Al4Ba7Ge9 in No. 42 by r²SCAN+rVV10 → total magnetic moment per atom 0.00 μB/atom
ScP in F-43m by r2SCAN → formation enthalpy -1.16 eV per atom [expt.: ScP (Fm-3m): formation enthalpy -343 kJ/mol (298 K, Knudsen effusion at 1767-2209 K)]